Simulation summary

| crystal | space group | case | method | result | observed |
|---|---|---|---|---|---|
| B19 CdAu | - | (100) surface | r2SCAN | vacuum work function 4.56 eV | - |
| NbTaI8 | Cc | - | r²SCAN+D4 | net magnetization 0.00 Bohr magnetons per atom | - |
| HgPbO2F2 | Fdd2 | - | r2SCAN | volume 14.3 Å3/atom | - |
| Zr3Ti2Zn3 | P63/mcm | - | r2SCAN | D_calc 6.53 g/cm³; formation energy ΔEcp relative to the most competing phases 42 meV/atom; E_coh 4.06 eV per atom; density of states at the Fermi level 0.84 per eV per atom | - |
| Ac2MgGeO6 | Fm-3m | - | HSE06 | calculated direct band gap 5.50 eV | - |
| Fe4Y3S8 | C2 | - | r2SCAN | enthalpy of formation -1.30 eV per atom | - |
| TaAuCl7 | P1 | - | HSE06 | calculated band gap 2.26 eV | - |
| rhombohedral AsI3 | R-3 | - | r²SCAN+D4 | lattice energy 83.9 kJ/mol | - |
| Al3Ga2V11 | P-4m2 | - | PBE | calculated band gap 0.00 eV | - |
| TaTl3Se4 | I-43m | - | r²SCAN+rVV10 | enthalpy of formation -0.68 eV per atom | - |
| CuLi2N | P6/mmm | - | HSE06 with spin-orbit coupling | Eg (HSE06+SOC) 0.58 eV; VBM spin splitting (HSE06) 0.000 meV; HSE06 valence-band-edge Rashba constant 0.00 eV Å; CBM spin splitting (HSE06) 0.000 meV; HSE06 Rashba coefficient αR at the CBM 0.00 eV Å; ΔE_valley (VBM, HSE06) 0.000 meV | - |
| InNaBr2 | Cmcm | - | r²SCAN+rVV10 | D_calc 4.27 g/cm³; formation energy ΔEcp relative to the most competing phases 27 meV/atom; E_coh 2.93 eV per atom | - |
| Ru2ZrGe | Fm-3m | - | HSE06 | calculated band gap 0.64 eV | - |
| CrAgSe2 | R-3m | - | r²SCAN+rVV10 | net magnetization 0.00 Bohr magnetons per atom | CrAgSe2 (hexagonal delafossite-type, polar R3m): saturation moment per atom = 0.7 μB (single crystal, in a saturating field, pulsed-field magnetization) |
| tetragonal YOCl | P4/nmm | - | r2SCAN | volume 16.9 Å3/atom | volume = 16.75 Å³/atom (diffraction) |
| CrRbI3 | P-1 | - | r²SCAN+rVV10 | formation energy ΔEcp relative to the most competing phases 33 meV/atom | - |